Computed values

- orthorhombic Ba2SiO4 in Pnma: LAK cell length a 7.571 Å, b-axis length 5.860 Å, c 10.341 Å; vs lab value: a = 7.507, b = 5.811, c = 10.22 Å (powder XRD, on the paper's own axes)
- Cu3 Li1 S4 Ti1 in #215: HSE06 theoretical min. direct gap 3.05 eV
- cristobalite-type BPO4 in #82: r²SCAN ΔHf -2.47 eV per atom
- delafossite AgGaO2 in #166: r2SCAN+D3 ΔHf -1.45 eV per atom